Crystal  Symmetry  Case  Theory  Remark  Result  experiment
Ag2Cu  P4/nmm  -  r2SCAN  -  electronic DOS in a window of about ±0.2 eV centered on the Fermi energy 0.268 states/eV per atom  -
Pd4Ni  I4/mmm  +2% [110] uniaxial strain  PBEsol+SOC  -  net spin moment 0.39 Bohr magnetons per atom  -
ordered Ga0.2Al0.8As  Imm2  -  PET-MAD-S 1.6 (machine-learned potential)  -  ΔEf -0.58 eV atom⁻¹  -
Mg2CdZnS4  P-42m  -  PBEsol  -  polycrystalline longitudinal elastic wave velocity vl 5.248 km/s; transverse elastic wave velocity in the polycrystal 2.504 km/s; ΘD (elastic) 298.4 K  -
nitrogen  P63/mmc  -  PBEsol+D3(BJ)  without LO-TO splitting  highest optical phonon frequency at Γ 2370 cm^-1  N2 (Pa-3): highest zone-centre phonon 2328 cm⁻¹ (Raman)
FrNa4Br5  Immm  -  r2SCAN  -  CBM effective mass 0.35 mₑ  -
MgTl2SiTe4  I-42m  -1.5% [100] uniaxial strain  AM05  -  theoretical smallest direct gap 0.542 eV  -
Ga2BiSbO8  Cmmm  -  r²SCAN+D4  -  CBM effective mass 0.18 mₑ  -
Rh2ZnMg  P4/mmm  -  PBEsol  -  ΘD (elastic) 398.1 K  -
MoGeO2  R-3m  [11-20] axis strained by -3%, remaining dimensions unchanged  LDA  doubtful  electronic DOS in a window of about ±0.2 eV centered on the Fermi energy 0.326 states/eV per atom  -
zinc-blende Si0.5Ge0.5  -  strained +4.5% in shear between [001] and [110]  r2SCAN  -  strain energy per atom 10.42 meV per atom; shear component of the stress tensor 3.473 GPa  -
NiPdSi4  P4/mmm  -  r2SCAN  -  highest Gamma-point phonon wavenumber of the calculated cell 403.1 cm^-1  -